DFT results

PBEsol predicts that CsRb3Au7Sn2 in R3m has a ΔEf of -0.30 eV/atom.
PBEsol gives a neutral In vacancy in InGaS2 in Pmn21 (32-atom cell) (remark: doubtful) a net spin magnetic moment per cell of 0.207 μB and a maximum local spin moment of 0.028 μB.
vdW-DF-cx gives a lead substitutional on cadmium in hexagonal CdLiC12 in P6/mmm (1 in 4) a DOS within ~0.4 eV of EF of 0.212 states/eV per atom.
PBEsol gives a neutral titanium-on-hafnium antisite defect in cubic ordered Hf0.25Ti0.75N in Pm-3m (32-atom cell) a DOS within ~0.4 eV of EF of 0.402 states/eV per atom.
PBE gives Ge3Sn2SiN8 in C2 (remark: doubtful) a hole conductivity effective mass (directional harmonic mean) of 1.642 m₀.
PBE+D3(BJ) predicts that a sheet of BiSbSeTe2 in P2/m (2 layers) has a calculated VBM–CBM gap of 0.41 eV.
PET-OMAD-S (machine-learned potential) gives monoclinic ordered PbS0.4Se0.6 in C2/m a ΔEf of -0.53 eV/atom.
r²SCANh+D4 gives the (110) surface of orthorhombic Ga3AsSb2 in Cmc21 (12.4 Å film) an ionization potential (IP) of 5.16 eV.
HSE06 predicts that a sheet of HfSe3 has an ionization potential (IP) of 5.68 eV.
PBEsol gives a zinc substitutional on arsenic in tetragonal NiRhAs in P4/nmm (25% Zn) an a of 3.530 Å, a c lattice constant of 6.177 Å, a mean dopant–neighbour distance over the 9 closest atoms of 2.485 Å and a relative change in mean atomic volume of -0.523 %.
PBEsol predicts that rhombohedral InAl5Sc2O12 in R3 has a hole conductivity effective mass (directional harmonic mean) of 2.563 m₀ and an E_mix (ref. ScIn3O6 and ScAl3O6, both R3) of 19.23 meV atom⁻¹.
LDA gives SiGe2N4 in P21/m (remark: doubtful: it includes the strain energy of another functional's geometry) a ΔEf of -0.69 eV/atom.
rev-vdW-DF2 gives hexagonal tungsten disulphide in P63/mmc an electron effective mass m* of 0.49 m₀.
PET-MAD-S 1.6 (machine-learned potential) gives the (10-10) surface of L11 PtCu in R-3m (3.9 Å film) a specific surface energy of 2.02 J/m².
HSE03 predicts that orthorhombic TaVO4 in Pmma has a maximum local spin moment of 1.789 μB.
AM05 predicts that cubic PdFeMnSi in F-43m has a DOS within ~0.4 eV of EF of 0.523 states/eV per atom, a spin polarization near the Fermi level of 35.46 % and a maximum local spin moment of 3.110 μB.
HSE06@PBE gives monoclinic AlGa2InO6 in Cm a calculated widest DOS gap near the Fermi level EF of 3.740 eV and a calculated energy separation between the highest filled and lowest empty states of 3.740 eV.
HSE06@PBE predicts that monoclinic AlGaO3 in Cm has a calculated widest DOS gap near the Fermi level EF of 4.675 eV and a calculated energy separation between the highest filled and lowest empty states of 4.675 eV. When AlGaO3 (alloy, R-3c) is measured, the band gap is 6.45 eV (film, XPS energy-loss onset).
PBEsol gives a molybdenum substitutional on tungsten (site 2 of 4) in monoclinic ordered WGe0.75Si1.25 in Cm (1 in 12) an a of 8.585 Å, a lattice parameter b of 3.240 Å, a c lattice constant of 12.57 Å, a mean dopant–neighbour distance over the 10 closest atoms of 2.654 Å and a relative change in mean atomic volume of -0.049 %.
PBEsol predicts that tetragonal Ga2AgLiTe4 in I-4 has a cell volume per atom of 29.5 A^3/atom.
optB88-vdW gives a neutral hafnium-site vacancy in trigonal PtHfSe2Te2 in P3m1 (24-atom cell) a DOS within ~0.4 eV of EF of 0.336 states/eV per atom.
PBE+D3(BJ) gives a two-dimensional (2D) nanosheet of monoclinic ZrHfSe2Te2 in P2/m (2 layers) a work function φ of 4.92 eV.
PBE+D3 predicts that the (010) surface of orthorhombic ZnHg2Te3 in Imm2 (20.6 Å film) has a CBM depth below vacuum of 4.38 eV.
PBE predicts that the (11-20) surface of rhombohedral PbMg in R-3m (3.6 Å film) has a calculated VBM–CBM gap of 0.00 eV.